First-principles data

PET-OMat-S (machine-learned potential) run on cobalt (Co) in No. 223 finished: volume = 11.0 Å³/atom [observed: Co (Fm-3m): volume 11.17 Å³/atom (diffraction)]
DFT (LDA) run on Fe₂Mn₃Pt in No. 164, -3.6% (0001) biaxial strain, out-of-plane dimension fixed finished: magnetic moment = 1.70 μB/atom
DFT-PBEsol run on Ir₂Sn₂SeS in No. 7, (010)-plane biaxial strain: +2.4% finished: volume = 20.0 Å³/atom
GW (G0W0 from r2SCAN) run on CrVO4-type gallium phosphate, in the unit cell of AlPO₄ finished: calculated smallest direct gap = 7.066 eV [observed: unstrained GaPO4 (P3121): band gap 7.1 eV]
PET-OMat-S+D3(BJ) (machine-learned potential) run on ferroelectric orthorhombic hafnia, uniaxially strained by -2.25% along [001] finished: energy relative to the unstrained cell = 5.903 meV/atom, uniaxial stress, positive in tension = -7.509 GPa
DFT-PBEsol run on RbLuTe₂ in No. 194 finished: bulk modulus = 31 GPa
DFT-r2SCAN run on Sc6AlSn in P4/mmm, +4.5% shear strain between [001] and [100] finished: density of states within about 0.2 eV of the Fermi level = 1.685 states/eV per atom, energy relative to the unstrained cell = 7.520 meV/atom, shear stress = 2.324 GPa
rMS-RPBEl run on A15 Mo3Si in Pm-3n, -1.5% biaxial strain in the (001) plane (remark: doubtful) finished: density of states within about 0.2 eV of the Fermi level = 0.476 states/eV per atom
PBEsol+D3(BJ) run on xenon (Xe) in No. 194, at 4 gigapascals finished: electron effective mass = 0.46 m_e
MACE-MPA-0 (machine-learned potential) run on vanadium monoxide (VO) in No. 119 (remark: doubtful: it relaxed to a cell whose proportions differ from the given one's by over 8%) finished: volume = 12.4 Å³/atom [observed: VO (Fm-3m): volume 8.57 Å³/atom (diffraction)]
AM05 run on UCuAs2 in P4/nmm finished: magnetic moment = 0.52 μB/atom [observed: saturation moment per atom 0.3175 μB (single crystal, magnetisation)]
HSE06+D3 run on CH4 in I-43m finished: mean distance to the nearest neighbour = 1.089 Å, shortest distance from C to its first shell of neighbours = 1.089 Å, longest distance from C to its first shell of neighbours = 1.089 Å
DFT-r2SCAN run on Ni₂AuAl in No. 123 finished: calculated band gap = 0.00 eV
PET-OMat-S (machine-learned potential) run on manganese selenide (MnSe) in No. 63 (remark: not the ground state) finished: volume = 19.1 Å³/atom [observed: MnSe (P63mc): volume 24.70 Å³/atom (diffraction)]
DFT-HSE06 run on Li₂SrGeSe₄ in No. 121 finished: calculated band gap = 2.28 eV
DFT-PBEsol run on ZrV₂N in No. 65, at 15 gigapascals finished: density of states within about 0.2 eV of the Fermi level = 0.897 states/eV per atom, mean Fermi velocity = 2.369 10⁵ m/s
DFT-HSE06 run on Ru2NiAgAl6 in Amm2 finished: volume = 13.8 Å³/atom
PET-OMat-S (machine-learned potential) run on Ba5Ga6 in P-6m2, on the lattice of Ba5Al6 finished: bulk modulus = 20 GPa
SCAN+rVV10 run on La2Si2O7 in C2/m finished: calculated band gap = 5.02 eV
DFT-PBEsol run on BaSrSbBr in No. 160, in the unit cell of BaSrSbI finished: shear modulus (Hill average) = 6.77 GPa, Young's modulus (Hill average) = 17.85 GPa, elastic constant C11 = 33.65 GPa, elastic constant C12 = 14.07 GPa, elastic constant C13 = 8.27 GPa
PBEsol+DMFT run on MoMnIrGe in No. 216, uniaxially strained by -2% along [001] finished: largest lasting moment of a d shell in the paramagnet = 2.728 μB, largest instantaneous moment of a d shell = 3.055 μB
PET-OMat-S (machine-learned potential) run on Pb₂Si₇C in No. 160 finished: shear modulus (Hill average) = 39.69 GPa, Young's modulus (Hill average) = 100.1 GPa, elastic constant C11 = 126.8 GPa, elastic constant C12 = 41.92 GPa, elastic constant C13 = 37.12 GPa, elastic constant C33 = 143.8 GPa
DFT-HSE06 run on A-type neodymium(III) oxide finished: magnetic moment = 1.20 μB/atom
HSE06+D3 run on molybdenum hexafluoride (MoF₆) in No. 162, at 0.5 gigapascals finished: calculated band gap = 6.01 eV